Computed values

Ni₃Mn in I4/mmm, No. 139, (100) surface, 7.0 Å thick film by vdW-DF2 (remark: not the ground state) -> net magnetic moment μ 1.29 μB per atom
Ga₂Zn₂SrBa₂ in R3̄m, No. 166 by r2SCAN -> length of lattice vector a 4.511 Å, c lattice constant 40.40 Å, calculated density 4.425 g/cc, ⟨d_NN⟩ 2.943 Å, shortest interatomic distance 2.607 Å
RuTiSi in Pnma, No. 62, germanium substituting for silicon, 1 of 8 replaced by PBEsol -> electronic density of states near the Fermi level (within about 0.4 eV) 0.589 states/eV per atom
Y3Rh2Sn in P4/mmm by PET-OMAD-S (machine-learned potential) (remark: without LO-TO splitting) -> highest-frequency Γ mode without LO–TO splitting 190 1/cm
AlRu₄Ti₅ in P4/mmm, No. 123 by HISS -> electronic density of states near the Fermi level (within about 0.2 eV) 0.384 states/eV per atom
NiInO₃ in Pnma, No. 62, (001) surface, 10.2 Å thick film by HSE06 (remark: doubtful) -> CBM depth below vacuum 6.11 eV
ordered Hg₀.₆Zn₀.₄Te in Imm2, No. 44 by PET-OMAD-S (machine-learned potential) -> average volume per atom 31.8 Å³ per atom
Sr2PdGa10 in I4/mmm by r2SCAN -> length of lattice vector a 4.393 Å, c lattice constant 26.91 Å, calculated density 6.262 g/cc, ⟨d_NN⟩ 2.678 Å, shortest interatomic distance 2.501 Å
CoLaBC in P4/nmm, No. 129, (001) surface, 7.7 Å thick film by PBEsol (remark: doubtful) -> spin polarisation in the vicinity of the Fermi level -22.52 %
Cr₂₃C₆ in Fm3̄m, No. 225 by PET-OMat-S (machine-learned potential) -> E_form -0.11 eV atom⁻¹; vs measured: formation enthalpy -328.4 kJ/mol, or -0.1174 eV/atom (cubic, 298 K)
Po in R3̄m, No. 166, (112̄0) surface, 11.9 Å thick film by LDA (remark: doubtful) -> electronic density of states near the Fermi level (within about 0.2 eV) 0.486 states/eV per atom
ZnCu₂Zr in Fm3̄m, No. 225, neutral zirconium vacancy, 32-atom cell, μ_i = μ_i(pure element) by LAK (remark: doubtful: it includes the strain energy of another functional's geometry) -> defect formation energy 0.96 eV
TiSi in Cmmm, No. 65, (100) surface, 16.2 Å thick film by HSE06 -> work function 3.83 eV
NbN in P6̄2m, No. 189, molybdenum substituting for niobium (3-fold site), 1 of 18 replaced by r2SCAN -> energy of substitution 1.67 eV
FeRhPd in P4/nmm, (110) surface, 5.7 Å film by HSE06 -> calculated bandgap 0.00 eV
ordered Hf₀.₆₂₅Ti₀.₃₇₅C in C2/m, No. 12 by PET-OMat-S (machine-learned potential) -> Hill-averaged shear modulus G_H 137.2 GPa, aggregate Young's modulus Y (VRH) 339.5 GPa, frequency of the highest optical mode at Γ in the computed cell 685.5 1/cm, Poisson's ratio (Voigt–Reuss–Hill average) 0.237, polycrystalline longitudinal elastic wave velocity v_l 6.469 km s⁻¹, isotropic aggregate V_S 3.799 km s⁻¹
ordered In₀.₆Ga₀.₄P₀.₈Sb₀.₂ in P1, No. 1, neutral gallium on the antimony site, 40-atom cell, μ_i = μ_i(pure element) by PET-MAD-S 1.6 (machine-learned potential) -> defect formation energy 1.41 eV
Al₂Ga₂Ag₃CuTe₈ in C2, No. 5 by PET-OMAD-S (machine-learned potential) -> Hill-averaged shear modulus G_H 18.05 GPa, aggregate Young's modulus Y (VRH) 48.20 GPa, frequency of the highest optical mode at Γ in the computed cell 306.2 1/cm, ΔH_mix relative to Cu₂GaAlTe₄ (I4̄2m) and Ag₂GaAlTe₄ (I4̄2m) 3.454 meV per atom, Poisson's ratio (Voigt–Reuss–Hill average) 0.335, polycrystalline longitudinal elastic wave velocity v_l 3.582 km s⁻¹
LuCoH3 in Cmcm, (100) surface, 3.5 Å film by r2SCAN -> film thickness (nucleus to nucleus) 2.522 Å, shortest interatomic distance 1.579 Å
Ruddlesden-Popper Sr2TiO4 in I4/mmm, (100) surface, 3.9 Å film by HSE06 -> calculated bandgap 4.00 eV; vs measured: bulk Sr2TiO4 (I4/mmm): band gap 3.52 eV (powder, 295 K, diffuse reflectance)
D019 InTi₃, copper substituting for indium, with 16.7% copper by r2SCAN -> electronic density of states near the Fermi level (within about 0.4 eV) 1.217 states/eV per atom
TaV7Cr2Mn2 in I4mm by r2SCAN -> electronic density of states near the Fermi level (within about 0.4 eV) 0.840 states/eV per atom, ΔH_mix relative to V₄CrMn (P4/mmm) and Ta₄CrMn (P4/mmm) 20.15 meV per atom
Sn₂PtFeNb₂ in I4̄2d, No. 122 by PBEsol+DMFT -> max. long-lived d moment (PM state) 0.055 μB, largest instantaneous d-shell magnetic moment 1.740 μB
Mg2Pb5S7 in C2/m, neutral S interstitial, 42-atom cell by r2SCAN -> maximum host-atom displacement 1.007 Å
MnGeS4 in C2/m by LDA (remark: doubtful: it relaxed to a cell whose proportions differ from the given one's by over 8%) -> average volume per atom 16.8 Å³ per atom
Cu₂Ni₂Co in P3̄m1, No. 164 by r2SCAN -> net magnetic moment μ 0.63 μB per atom
Y7Au2Te2 in Imm2, neutral Te vacancy (8-fold site), 33-atom cell, from the pure elements by MACE-MPA-0 (machine-learned potential) -> defect formation energy 4.08 eV
Mo₃W₄ in R3m, No. 160, (112̄0) surface, 11.1 Å thick film by EAM (force field) -> surface energy σ 2.40 J/m²
O1-NiO₂ in P3̄m1, No. 164, cobalt substituting for nickel, 1 of 9 replaced by HSE06+D3(BJ) -> calculated width of the largest electronic gap close to E_F 2.097 eV, calculated HOMO-LUMO gap 2.097 eV, total magnetization of the cell 1 μB, maximum local spin moment 1.074 μB
Al3PAs2 in I-4m2, (100) surface, 7.9 Å film by r2SCAN (remark: doubtful: it includes the strain energy of another functional's geometry) -> surface energy σ 0.91 J/m²
TaHf₂Se₆, neutral selenium vacancy (next to 3 Hf) in a sheet, simulation box of 27 atoms by rMS-RPBEl (remark: doubtful) -> electronic density of states near the Fermi level (within about 0.4 eV) 0.374 states/eV per atom
SnIrBaGe in P4/nmm, No. 129, (100) surface, 10.5 Å thick film by HSE06 -> work function 2.86 eV